## C15 NbCr2 [Fd-3m]
optB88-vdW results
magnetic moment: 0.00 Bohr magnetons per atom

## LiV3O8 [P21/m]
MS2 results
V/N: 11.2 A^3/atom
experiment: volume 11.48 Å³/atom (diffraction)